| Compound | Space group | Method | Result | experiment |
|---|---|---|---|---|
| BaSi3P2Se4 | C2/c | r2SCAN+rVV10 | formation energy per atom -0.8 eV per atom | - |
| Ag4BaTe3 | Cmcm | r2SCAN+rVV10 | magnetization M 0.0 μB per atom | - |
| tetradymite-type Sb2Te2Se | R-3m | r2SCAN+rVV10 | atomic volume 31 Å3/atom | volume = 30.32 Å³/atom (302 K, diffraction) |
| Fe2Li5O8 | P2 | r2SCAN+U | formation energy per atom -1.6 eV per atom | - |
| AuKTe | Ibam | r2SCAN | atomic volume 35 Å3/atom | AuKTe (P63/mmc): volume = 30.36 Å³/atom (diffraction) |
| CuFe2AuTe4 | I-42m | r2SCAN | ρ 6.84 g/cm³; E_hull (compound itself excluded from the hull) 22 meV per atom; cohesive energy 3.33 eV per atom | - |
| HfRb2F6 | C2/c | r2SCAN | ρ 5.46 g/cm³; cohesive energy 5.16 eV per atom | - |
| Be3AgCuMg | R3m | r2SCAN | ρ 5.34 g/cm³; cohesive energy 3.38 eV per atom; total DOS at the Fermi energy 0.16 per eV per atom | - |
| C6H2O4Cl2 | P2_1/c | r2SCAN+D4 | magnetization M 0.0 μB per atom | - |
| cubic Fe2CuO4 | Fd-3m | r2SCAN | atomic volume 10 Å3/atom | - |
| MnCr2VSe6 | R-3 | r2SCAN | atomic volume 21 Å3/atom | - |
| Li2GeO3 | Cmc2_1 | r2SCAN+rVV10 | G 45 GPa; Young's modulus E 113 GPa | - |
| AuBe5-type Cu5Zr | - | r2SCAN | G 66 GPa; Young's modulus E 173 GPa | - |
| MnCoMgF6 | Cmmm | r2SCAN+U | largest local moment 4.25 Bohr magnetons; saturation magnetization 0.54 T; energy by which FM order is favored over the best competing order -11 meV per magnetic atom | - |
| GdNaF4 | P3 | PBE | atomic volume 13 Å3/atom | - |
| Cs2TeAt4I2 | I4/mmm | HSE06 | calculated E_gap 1.2 eV | - |